| Crystal | Space group | Method | Lowest Γ-point optical phonon frequency (r2SCAN, negative if imaginary) [cm^-1] | max. phonon frequency at q = 0 (r2SCAN, without NAC) [cm^-1] | r2SCAN minimum phonon frequency ω_min over cell-doubling modes (< 0 if imaginary) [cm^-1] | r²SCAN minimum phonon frequency (negative if imaginary, otherwise set to 0) [cm^-1] | r²SCAN maximum phonon frequency ω_max [cm^-1] | Centre of gravity of the r²SCAN vibrational density of states [cm^-1] | experiment |
|---|---|---|---|---|---|---|---|---|---|
| MgSiO3 | C2/m | r2SCAN, harmonic | 175 | 1011 | 72 | 0 | 1129 | 488 | MgSiO3 (R-3): highest zone-centre phonon = 802 cm⁻¹ (powder, 293 K, Raman spectroscopy) |
| tetragonal Nb5O7 | P4/mmm | r2SCAN, harmonic | 140 | 579 | 63 | 0 | 676 | 344 | - |
| trigonal Ti9PbSi2C6 | P-3m1 | r2SCAN, harmonic | 46 | 668 | 24 | 0 | 683 | 371 | - |
| triclinic BeMoO4 | P-1 | r2SCAN+rVV10, harmonic | 71 | 986 | 37 | 0 | 1050 | 477 | - |